DFT results

We ran r²SCAN on wurtzite AlN with Zn on 8.33% of the cation sites and Zr on 8.33% of the cation sites ((0001) film at +3% biaxial strain, one quasi-random Al40Zn4Zr4N48 cell) (remark: not checked against measurements) and found that its unit-cell edge length a is 3.264 angstrom and its cell length c is 4.905 angstrom.
We ran HSE06 on wurtzite AlN with Mg on 33.3% of the cation sites and Ta on 16.7% of the cation sites (stress-free, one quasi-random Al24Mg16Ta8N48 cell) (remark: not checked against measurements) and found that its unit-cell edge length a is 3.280 angstrom and its cell length c is 4.999 angstrom.
We ran PBEsol on AlN:Ti,C (layered hexagonal, planarity enforced, Ti = 4.17% of cations, C = 4.17% of anions) (stress-free, one quasi-random Al46Ti2C2N46 cell) (remark: not checked against measurements) and found that its unit-cell edge length a is 3.313 angstrom and its cell length c is 4.162 angstrom.
When wurtzite AlN with 8.33% La on the cation sublattice (stress-free, one quasi-random Al44La4N48 cell) is calculated with r²SCAN (remark: not checked against measurements), the unit-cell edge length a is 3.184 angstrom and the cell length c is 5.082 angstrom.
When AlAuCa (Pnma) is measured, a = 7.282, b = 4.503, c = 7.789 Å (X-ray diffraction, on the paper's own axes). We ran r²SCAN on AlAuCa (space group Pnma) (axes b < a < c) and found that its lattice parameter along the a axis is 7.287 angstrom, its cell parameter along the b axis is 4.512 angstrom and its cell length c is 7.754 angstrom.
Experimentally, ZrAs (P63/mmc) has a = 3.805 Å (powder X-ray diffraction). When TiP-type ZrAs (space group P63/mmc) is calculated with r²SCAN, the lattice parameter along the a axis is 3.831 angstrom and the cell length c is 12.893 angstrom.
When layered hexagonal AlN doped with 8.33 cat% Sc, held flat (clamped to the wurtzite phase's (0001) plane at +1% biaxial strain, one quasi-random Al44Sc4N48 cell) is calculated with LDA (remark: not checked against measurements), the unit-cell edge length a is 3.157 angstrom and the cell length c is 4.316 angstrom.
When polar orthorhombic (Pca2_1) Hf₀.₅Zr₀.₅O₂, La on 6.25% of cation sites, Sc on 6.25% of cation sites, compensating O vacancies on 3.12% of O sites (stress-free, one quasi-random Hf14Zr14La2Sc2O62 cell) is calculated with LDA (remark: not checked against measurements; the polar phase is strongly distorted), the unit-cell edge length a is 5.168 angstrom, the cell parameter b is 5.039 angstrom and the cell length c is 5.079 angstrom.
When wurtzite AlN with 8.33% Sb on the cation sublattice (stress-free, one quasi-random Al44Sb4N48 cell) is calculated with PBEsol (remark: not checked against measurements), the unit-cell edge length a is 3.151 angstrom and the cell length c is 5.095 angstrom.
We ran PBEsol on Sc-substituted polar orthorhombic ZrO₂ with Sc on 6.25% of cation sites and 1.56% of the O sites vacant to compensate it ((111) film at -3% biaxial strain, one quasi-random Zr30Sc2O63 cell) (remark: not checked against measurements) and found that its unit-cell edge length a is 5.176 angstrom, its cell parameter b is 4.997 angstrom and its cell length c is 5.046 angstrom.
When a random bcc W0.917Si0.083 alloy is calculated with r²SCAN, the unit-cell edge length a is 3.149 angstrom, the mean Si-Si bond length is 2.904 angstrom, the mean first-neighbor Si-W distance is 2.726 angstrom and the mean W-W bond length is 2.727 angstrom.
We ran r2SCAN+rVV10 on rock-salt Al₀.₇₅Sc₀.₂₅N doped with 16.7 at.% Gd (cation basis) (stress-free, one quasi-random Al28Sc12Gd8N48 cell) (remark: not checked against measurements) and found that its unit-cell edge length a is 4.372 angstrom.